HgZnSeTe (R3m, no. 160)
functional: PBE
remark: doubtful
shear modulus (Hill average): 15.69 GPa
Young's modulus (Hill average): 42.02 GPa
elastic constant C11: 64.90 GPa
elastic constant C12: 36.32 GPa
elastic constant C13: 26.52 GPa
elastic constant C33: 84.28 GPa

Sc2YAlN4 (Cm, no. 8), using the Sc2InAlN4 cell parameters
functional: PBE
remark: doubtful: the gap is so narrow that the bands may be inverted
hole mass (harmonic mean over directions): 0.439 m_e

MnP-type nickel monosilicide
functional: PBE
volume: 12.2 Å³/atom
measured: volume = 12.10 Å³/atom (diffraction)

HgV2O4 (I4_1/a, no. 88)
functional: r2SCAN
magnetic moment: 0.57 μB/atom

CaCd2Sb2 (P-3m1)
functional: PBEsol0
remark: doubtful: the step to a band edge, which was taken from another method's bands, may not hold here
calculated band gap: 1.16 eV

tungsten monophosphide (WP) (Fm-3m, no. 225)
functional: PBE
density of states within about 0.2 eV of the Fermi level: 1.056 states/eV per atom
mean Fermi velocity: 5.317 10⁵ m/s
energy relative to the WC type structure: 807.3 meV/atom

NiAg2Al5 (Pmm2, no. 25), (001) biaxial strain, ε = +1.2%
functional: EAM (force field)
remark: doubtful: it relaxed to a cell whose proportions differ from the given one's by over 8%
volume: 16.3 Å³/atom

Y2CuO4 (I4/mmm, no. 139)
functional: PBEsol
volume: 12.1 Å³/atom

NiPt (R-3m, no. 166), at 1.5 GPa
functional: PBE
magnetic moment: 0.50 μB/atom
measured: NiPt (disordered, Fm-3m) at ambient pressure: saturation moment per atom = 0.25 μB (disordered, vibrating sample magnetometer)

CaLaFeTiO6 (F-43m, no. 216)
functional: PBEsol
magnetic moment: 0.10 μB/atom

Y2Ni2BiSb (R3m, no. 160)
functional: PBE
remark: doubtful: it includes the strain energy of another functional's geometry
formation energy: -0.80 eV/atom

zinc-blende cadmium monosulfide
functional: HSE06
calculated band gap: 2.14 eV
measured: band gap = 2.5 eV (cubic, 298 K)

rhombohedral tetraaluminium tricarbide (R-3m, no. 166), (11-20) biaxial strain, ε = +3.6%
functional: SevenNet-l3i5 (machine-learned potential)
energy relative to the unstrained cell: 30.63 meV/atom
mean in-plane stress, positive in tension: 11.34 GPa

Ta2Nb2CN3 (P3m1, no. 156)
functional: PBE
volume: 10.8 Å³/atom

Mg5In (P-62m, no. 189), (0001) biaxial strain, ε = +1.6%
functional: r2SCAN
calculated band gap: 0.00 eV

PbCd4S4Se (I-4m2, no. 119)
functional: PET-OMAD-S (machine-learned potential)
volume: 27.2 Å³/atom

Ta2O5 (Cmmm), +1.6% uniaxial strain along [100]
functional: HSE06@PBE
calculated band gap: 3.92 eV
measured: unstrained Ta2O5 (phase not stated): band gap = 4.0 eV

Al2SbP (R3m, no. 160)
functional: PBEsol
bulk modulus: 66 GPa

delta3-molybdenum mononitride, (0001) biaxial strain, ε = +1.6%
functional: PBEsol
calculated band gap: 0.00 eV
measured: unstrained MoN (P63mc): band gap = 0 eV (a metal, no gap)

Sr5Sb3O12 (P-1, no. 2), uniaxially strained by +1.6% along [010], zero transverse strain
functional: PBE
density of states within about 0.4 eV of the Fermi level: 0.099 states/eV per atom
energy relative to the unstrained cell: 1.926 meV/atom
uniaxial stress, positive in tension: 2.860 GPa

TiSiC2 (P3m1, no. 156)
functional: PET-OMat-S (machine-learned potential)
remark: without LO-TO splitting
highest zone-center phonon: 821 cm-1

TaNbC2 (P3m1, no. 156)
functional: AM05
calculated band gap: 0.00 eV

SrCaCu2S4 (P4/mmm, no. 123)
functional: PBEsol
remark: doubtful: it includes the strain energy of another functional's geometry
formation energy: -1.06 eV/atom

bcc indium metal, +1% uniaxial deformation along [111]
functional: PBE
volume: 27.4 Å³/atom
measured: unstrained In (I4/mmm): volume = 26.14 Å³/atom (diffraction)